First-principles data

With DFT-PBE, we obtain for Y$_{12}$Ni$_6$Pb (#204) a unit-cell parameter a of 9.743 Å.
With DFT-PBEsol, we obtain for WMoO6 (Amm2) (-1% biaxial strain in the (001) plane) a strain energy E$_s$ of 2.481 meV atom⁻¹ and an average of the two in-plane principal stresses (tension taken as positive) of -2.865 GPa.
With LDA+U, we obtain for MnSiO3 (R-3) a magnetization M of 0.0 μ_B/atom.
Calculations on Li$_4$GeO$_4$ (#2) with DFT-PBEsol yield a formation energy of -2.0 eV/atom.
Calculations on Co$_7$Cu$_3$ (#38) (+2% uniaxial strain along [010], other dimensions held) with DFT-PBEsol yield a density of states N(E) averaged over approximately E$_F$ ± 0.2 eV of 0.817 states/eV per atom, a spin polarisation of the electronic states near the Fermi level of -55.76 %, a maximum spin magnetic moment on a single atom of 1.657 μB, a strain energy E$_s$ of 4.763 meV atom⁻¹ and a longitudinal stress in uniaxial tension (+) or compression (−) of 6.642 GPa.
Calculations on HfPtS$_2$Se$_2$ (#6) (-1% uniaxial strain along [010]) with PBE+D3(BJ) yield a calculated band gap E$_g$ of 0.4 eV.
Experiment gives ZrH2 (I4/mmm) a bulk modulus of 119 GPa (body-centred tetragonal, powder, synchrotron X-ray diffraction in diamond anvil cell). Calculations on ε-ZrH2 (I4/mmm) with DFT-PBEsol yield a compression modulus of 141 GPa.
With DFT-PBEsol, we obtain for PtPb4C4Sn (P3m1) a formation energy of 1.1 eV/atom.
With DFT-PBE, we obtain for Sn$_7$Ge (#215) a volume of 35 A^3/atom.
As measured, NaCl (Fm-3m) has a volume of 22.42 Å³/atom (295 K, diffraction). Calculations on rock-salt NaCl (Fm-3m) with DFT (LDA) yield a volume of 20 A^3/atom.
Experimentally, Ga2O3 (alpha (corundum, rhombohedral), R-3c) has an electron mass of 0.316 m_e (film, along c, infrared ellipsometry). With DFT-PBEsol, we obtain for α-Ga$_2$O$_3$ a conduction-band effective mass of 0.22 m_e.
With DFT-PBE, we obtain for BaPbSn2O6 (P4/mmm) a ρ of 7.894 g/cc, a mean NN distance of 2.240 Å, a unit-cell parameter a of 4.148 Å, a c lattice constant of 8.287 Å and a ⟨d⟩ from the Sn site to its 6 NNs of 2.073 Å.
Calculations on CaBeO$_4$ (#14) with DFT-PBEsol yield a directionally averaged hole effective mass (harmonic mean) of 2.394 m_e, a modulus of rigidity (Hill average) of 57.97 GPa, a VRH Young's modulus of 152.2 GPa, a highest zone-center phonon frequency of the computed cell of 852.1 cm^-1, a ν$_{VRH}$ of 0.312 and a longitudinal acoustic velocity (polycrystalline average) of 7.938 km/s.
With DFT-PBEsol, we obtain for GaAl5As6 (Pmm2) a directionally averaged hole effective mass (harmonic mean) of 0.207 m_e.
Calculations on NaCuHfN2 (P-4m2) with DFT (r2SCAN) yield a conduction-band effective mass of 0.30 m_e.
Calculations on Cs$_2$Pb$_2$Br$_3$I$_3$ (#47) (at 1 GPa) with DFT-PBEsol yield a volume of 43 A^3/atom.
Calculations on PtNiGe$_2$ (#14) (-3.6% uniaxial strain along [001]) with DFT-PBEsol yield a longest center-to-vertex distance in the Ni coordination polyhedron of 2.925 Å and a strain averaged over the two transverse directions of 1.503 %.
Calculations on Ta$_6$CN$_2$ (#163) with PET-OMat-S (machine-learned potential) yield a modulus of rigidity (Hill average) of 126.3 GPa, a VRH Young's modulus of 329.9 GPa, a highest zone-center phonon frequency of the computed cell of 664.5 cm^-1, an energy relative to the P312 ordering of 0.550 meV atom⁻¹, a ν$_{VRH}$ of 0.306 and a longitudinal acoustic velocity (polycrystalline average) of 5.441 km/s.
Calculations on ScBN$_2$ (#189) with rev-vdW-DF2 yield a density of states N(E) averaged over approximately E$_F$ ± 0.4 eV of 0.236 states/eV per atom.
Calculations on Cs$_2$MgH$_2$F$_2$ (#139) with DFT-PBEsol yield a volume of 18 A^3/atom.
In the lab, WP (Pnma) shows a volume of 14.39 Å³/atom (diffraction). Calculations on WP (#109) with DFT (r2SCAN) yield a volume of 15 A^3/atom.
Experiment gives FeO (Fm-3m) a density of 6 g/cm³ (300 K) and a = 4.307 Å (rock-salt, X-ray powder diffraction). With DFT-PBE, we obtain for rock-salt FeO (started as I4/mmm) a ρ of 5.963 g/cc, a mean NN distance of 2.155 Å, a unit-cell parameter a of 4.309 Å and a smallest separation between any iron atom and another atom of 2.155 Å.
With DFT-PBEsol, we obtain for HfSiC$_2$ (#186) a conduction-band effective mass of 0.49 m_e.
Calculations on a 2D form of CrGaS$_2$Cl$_2$ (on the lattice of CrGaS2Br2) with hybrid DFT (HSE06) yield a magnetization M of 0.5 μ_B/atom.
With SevenNet-l3i5 (machine-learned potential), we obtain for SnGe$_2$SiO$_8$ (#143) a volume of 19 A^3/atom.
Calculations on Mn2HgCd (Fm-3m) (+2.4% uniaxial strain along [111]) with LDA (VWN) yield a density of states N(E) averaged over approximately E$_F$ ± 0.2 eV of 0.622 states/eV per atom, a mean magnitude of the group velocity on the Fermi surface of 3.826 10⁵ m/s and a maximum spin magnetic moment on a single atom of 3.776 μB.
Calculations on Te$_2$SO$_9$ (#65) (at 16 GPa) with DFT-PBE yield a longest center-to-vertex distance in the Te coordination polyhedron of 1.906 Å and a ΔV/V$_0$ of -11.12 %.
With PET-MAD-S 1.6 (machine-learned potential), we obtain for HfTiNi$_2$Sn$_2$ (#31) (+1.5% biaxial strain in the (100) plane) a strain energy E$_s$ of 5.584 meV atom⁻¹ and an average of the two in-plane principal stresses (tension taken as positive) of 3.257 GPa.
With DFT (r2SCAN), we obtain for BaAl$_2$ZrO$_6$ (#155) a calculated direct band gap of 3.538 eV.
Calculations on ScZnInO4 (R3m) (+3% biaxial strain in the (0001) plane) with DFT-PBEsol yield a volume of 13 A^3/atom.
Experiment gives ZrC (face-centred cubic, Fm-3m) a density of 6.66 g/cm³ (theoretical density). With DFT-PBE, we obtain for ZrC (R3m) a ρ of 5.250 g/cc, a mean NN distance of 2.188 Å, a unit-cell parameter a of 3.671 Å, a c lattice constant of 41.97 Å and a ⟨d⟩ from the Zr site to its 4 NNs of 2.202 Å.
Calculations on Ge$_7$Si (#25) (-3% biaxial strain in the (100) plane) with GFN1-xTB (tight binding) yield a lowest optical phonon frequency at Γ (imaginary shown as negative) of 60.26 cm^-1.